First-principles data

Stillinger-Weber (force field) predicts that Cd2HgS2Te (space group Imm2) (remark: without LO-TO splitting) has a highest zone-center phonon frequency of 363 cm⁻¹.
DFT-PBEsol gives In5Sr (space group P6/mmm) (+2.25% [11-20]/[0001] shear strain) (remark: without LO-TO splitting) a highest zone-center phonon frequency of 132 cm⁻¹.
DFT (LDA) predicts that Br (space group P21/c) (remark: without LO-TO splitting) has a highest zone-center phonon frequency of 238 cm⁻¹. In the lab, Br (Cmce) shows a highest zone-centre phonon of 301 cm⁻¹ (Raman spectroscopy).
DFT (r2SCAN) predicts that FeNbV (space group Imma) (+2.4% (010) biaxial strain, out-of-plane dimension fixed) (remark: doubtful; without LO-TO splitting) has a highest zone-center phonon frequency of 368 cm⁻¹.
PET-MAD-S 1.6 (machine-learned potential) predicts that AuBaGeSr (space group R3m) (remark: without LO-TO splitting) has a highest zone-center phonon frequency of 161 cm⁻¹.
MACE-MPA-0 (machine-learned potential) gives CdZnSn2As4 (space group I-4) (at 3 GPa) (remark: without LO-TO splitting) a highest zone-center phonon frequency of 238 cm⁻¹.
DFT (r2SCAN) gives SeSr2Te (space group R-3m) (remark: without LO-TO splitting) a highest zone-center phonon frequency of 157 cm⁻¹.
DFT (r2SCAN) predicts that Sc4Al3N7 (space group R3m) (remark: without LO-TO splitting) has a highest zone-center phonon frequency of 762 cm⁻¹.
DFT (r2SCAN) gives InO4W (space group P21/c) (remark: without LO-TO splitting) a highest zone-center phonon frequency of 747 cm⁻¹.
DFT-PBEsol gives L12 Pt3Zr (+1.5% (001) biaxial strain, out-of-plane dimension fixed) (remark: without LO-TO splitting) a highest zone-center phonon frequency of 163 cm⁻¹.
DFT (r2SCAN) gives Al7As3P2Sb2 (space group R3m) (remark: without LO-TO splitting) a highest zone-center phonon frequency of 450 cm⁻¹.
DFT (r2SCAN) gives Al3V2 (space group C2/m) (uniaxially strained by -1% along [001]) (remark: without LO-TO splitting) a highest zone-center phonon frequency of 381 cm⁻¹.
r²SCAN+D3(BJ) predicts that S4TeZr (space group P2/m) (+1.8% [100]/[010] shear strain) (remark: without LO-TO splitting) has a highest zone-center phonon frequency of 318 cm⁻¹.
PET-MAD-S 1.6 (machine-learned potential) predicts that BaGaMg2Zn (space group I4mm) (remark: without LO-TO splitting) has a highest zone-center phonon frequency of 217 cm⁻¹.
DFT-PBEsol predicts that Ba2La4O7S (space group R3m) (+4.5% (0001) biaxial strain, out-of-plane dimension fixed) (remark: without LO-TO splitting) has a highest zone-center phonon frequency of 413 cm⁻¹.
DFT-PBEsol predicts that Mg4SSe2Te (space group P-4m2) (remark: without LO-TO splitting) has a highest zone-center phonon frequency of 334 cm⁻¹.
DFT (r2SCAN) gives C2InSnY6 (space group Fm-3m) (remark: without LO-TO splitting) a highest zone-center phonon frequency of 488 cm⁻¹.
r²SCAN+D3(BJ) gives Bi4C5 (space group R3c) (remark: without LO-TO splitting) a highest zone-center phonon frequency of 1029 cm⁻¹.
PET-OMAD-S (machine-learned potential) predicts that BaCu2 (space group Fd-3m) (remark: without LO-TO splitting) has a highest zone-center phonon frequency of 124 cm⁻¹.
PET-OMAD-S (machine-learned potential) predicts that K2SCl6 (space group Fm-3m) (remark: without LO-TO splitting) has a highest zone-center phonon frequency of 362 cm⁻¹.
PET-OMAD-S (machine-learned potential) gives chalcopyrite-type CuN2P (remark: without LO-TO splitting) a highest zone-center phonon frequency of 959 cm⁻¹.
GFN1-xTB (tight binding) predicts that AlAsInP (space group Pmm2) (uniaxially strained by +1.5% along [001]) (remark: without LO-TO splitting) has a highest zone-center phonon frequency of 393 cm⁻¹.
DFT-PBEsol predicts that CZr2 (space group P-31m) (remark: without LO-TO splitting) has a highest zone-center phonon frequency of 553 cm⁻¹.
PET-OMAD-S (machine-learned potential) predicts that GeRb2S4Zn (space group I-42m) (remark: without LO-TO splitting) has a highest zone-center phonon frequency of 381 cm⁻¹.